Computed values

Bi3SbTe6, sheet, -1.5% biaxial strain in its plane by DFT-HSE06 -> E_vac − E_CBM 3.96 eV
rhombohedral yttrium orthoaluminate [R32], +2% biaxial strain in the (0001) plane by DFT-r2SCAN -> a 5.455 Å, cell parameter along the c axis 13.48 Å, volumetric mass density 4.700 g/cm³, mean nearest-neighbor separation 2.020 Å, shortest bond length from Y to its first coordination sphere 2.162 Å, maximum distance from Y to its first-shell neighbors 2.424 Å [measured: unstrained YAlO3 (orthorhombic perovskite, Pnma): density 5.35 g/cm³]
La4N2O3 [Pnnm] by DFT-PBE -> bulk modulus B 98 GPa
cuprite-type silver(I) oxide by WC -> formation enthalpy -0.08 eV per atom [measured: formation enthalpy -31 kJ/mol, or -0.107 eV/atom (cubic, 298 K)]
trigonal ordered Cd₀.₅Zn₀.₅S₀.₅Se₀.₅ [P3m1] by HSE06@PBE -> calculated minimum vertical band gap 2.288 eV [measured: Cd0.5Zn0.5S0.5Se0.5 (wurtzite, P63mc): band gap 2.45 eV (film, 300 K, optical transmission)]
NiAs-type manganese selenide by PET-OMat-S (machine-learned potential) (remark: without LO-TO splitting) -> ω_max(Γ) 185 cm⁻¹
SrCaFe2Bi4 [P4mm] by SevenNet-0 (machine-learned potential) (remark: not the ground state) -> mean atomic volume 27.0 A^3/atom
ZrSSe [P3m1] by PBE+D3(BJ) (remark: without LO-TO splitting) -> ω_max(Γ) 310 cm⁻¹
W3MoO12 [P4mm], at 4 GPa by DFT-PBEsol -> a 7.487 Å, cell parameter along the c axis 3.889 Å, volumetric mass density 6.394 g/cm³, mean nearest-neighbor separation 1.822 Å
monoclinic ordered In₀.₆₂₅Ga₀.₃₇₅Te [C2] by DFT-PBEsol -> mean atomic volume 29.5 A^3/atom
cubic CoV₂ [Fm-3m] by MACE-MPA-0 (machine-learned potential) (remark: without LO-TO splitting) -> ω_max(Γ) 162 cm⁻¹
rhombohedral Au₅Sb [R32] by LAK (remark: doubtful: it includes the strain energy of another functional's geometry) -> formation enthalpy 0.20 eV per atom